First-principles data

Experiment gives unstrained InP (sphalerite, F-43m) a band gap of 1.35 eV (at Γ). At the GW (G0W0 from LDA) level, zinc-blende InP [F-43m] (-1% uniaxial strain along [110]) shows a calculated electronic band gap of 0.98 eV. According to r2SCAN+rVV10, tetragonal Mg$_{4}$P$_{2}$Se [P4/mmm] has a density of states within about 0.2 eV of the Fermi energy of 0.404 states/eV per atom. At the WC level, cubic Fe$_{7}$Pt [Im-3m] (on the lattice of Fe7Co) shows a total magnetic moment per atom of 1.94 μ_B/atom. At the PET-OMat-S (machine-learned potential) level, rhombohedral TiMn$_{3}$O$_{6}$ [R3] shows a G$_{H}$ of 62.39 GPa, a Hill-averaged Young's modulus of 164.4 GPa, a C$_{11}$ of 269.1 GPa, a C$_{12}$ of 126.4 GPa, a C$_{13}$ of 93.38 GPa and a C$_{33}$ of 206.2 GPa. At the MACE-MPA-0 (machine-learned potential) level, trigonal Cd$_{2}$ZnS$_{3}$ [P3m1] shows a cell volume per atom of 24.2 Å^3/atom. According to DFT-PBEsol, trigonal PbVGe$_{2}$ [P3m1] (on the lattice of PbSiGe2) has a total magnetic moment per atom of 0.07 μ_B/atom. At the DFT-PBE level, PbCd2ZnSe4 [P3m1] (at 6 GPa) shows a lattice parameter a of 4.103 Å, a unit cell dimension c of 14.81 Å, a ρ of 6.253 g/cm3, a mean distance to the closest neighbouring atom of 2.555 Å, a minimum first-shell coordination distance d$_{min}$ of Zn of 2.434 Å and a first-shell Zn bond distance (max.) of 2.452 Å. At the SevenNet-0 (machine-learned potential) level, monoclinic CoPtNi$_{2}$Si$_{4}$ [Pm] (+0.8% uniaxial strain along [100]) shows a strain energy of 0.229 meV per atom and a uniaxial normal stress (compression negative) of 0.690 GPa. According to PBE+D3(BJ), monoclinic LiAg$_{3}$Cl$_{4}$ [C2/m] (remark: doubtful: the differences between the cells may be largely numerical noise or rounding) has a harmonic average of the effective mass of holes over crystal directions of 1.000 m_e. At the TASK level, GaAl3N4 [P-4m2] (-3.6% biaxial strain in the (110) plane, other dimensions held) (remark: doubtful) shows a harmonic average of the effective mass of holes over crystal directions of 0.788 m_e. According to GFN1-xTB (tight binding), tetragonal PbGeSi$_{14}$ [P-42m] has a cell volume per atom of 23.1 Å^3/atom. According to SevenNet-l3i5 (machine-learned potential), GaAl3O6 [R-3] has a formation energy of -2.64 eV per atom. At the HSE06@PBE level, rhombohedral AgPO$_{3}$ [R3m] shows a calculated electronic band gap of 3.06 eV. According to PET-OMat-S (machine-learned potential), tetragonal PdNiGeSi [P4mm] (+1.6% biaxial strain in the (100) plane) has a cell volume per atom of 14.0 Å^3/atom. Experiment gives Cd (P63/mmc) a volume of 21.59 Å³/atom (diffraction). According to SevenNet-0 (machine-learned potential), hcp Cd [P63/mmc] has a cell volume per atom of 23.0 Å^3/atom. At the DFT-PBEsol level, Bi3AlO6 [R3] shows a formation energy of -1.58 eV per atom. According to DFT (r2SCAN), rhombohedral Hf$_{5}$CN$_{4}$ [R-3m] (+1.5% biaxial strain in the (0001) plane) has a density of states within about 0.2 eV of the Fermi energy of 0.264 states/eV per atom. At the DFT-PBE level, Hf2ZrSSe5 [P3m1] (+0.5% biaxial strain in the (0001) plane) shows a calculated electronic band gap of 0.30 eV. According to DFT-PBEsol, orthorhombic Ba$_{2}$ZrTiO$_{6}$ [Amm2] (+1.5% biaxial strain in the (001) plane) has a strain energy of 5.837 meV per atom and an average in-plane stress (tensile positive) of 4.424 GPa. According to PET-OMAD-S (machine-learned potential), monoclinic Al$_{6}$N$_{3}$PAs$_{2}$ [Cm] (-4.5% uniaxial strain along [001], other dimensions held) has a strain energy of 17.70 meV per atom and a uniaxial normal stress (compression negative) of -8.379 GPa. According to DFT (r2SCAN), monoclinic Ba$_{2}$CoP$_{2}$O$_{8}$ [C2/m] has a total magnetic moment per atom of 0.00 μ_B/atom. According to TPSS, tetragonal CaPbTe$_{2}$ [P4/mmm] (+2.4% biaxial strain in the (001) plane, other dimensions held) has an electron effective mass of 0.15 m_e. At the DFT-PBE level, ZrRuN2 [R-3m] (+2% biaxial strain in the (0001) plane) (remark: without LO-TO splitting) shows a highest-frequency Γ mode without LO–TO splitting of 544 cm^-1. At the DFT-PBE level, tetragonal RbMnSb [P4/nmm] (on the lattice of CsMnSb) shows a total magnetic moment per atom of 0.00 μ_B/atom.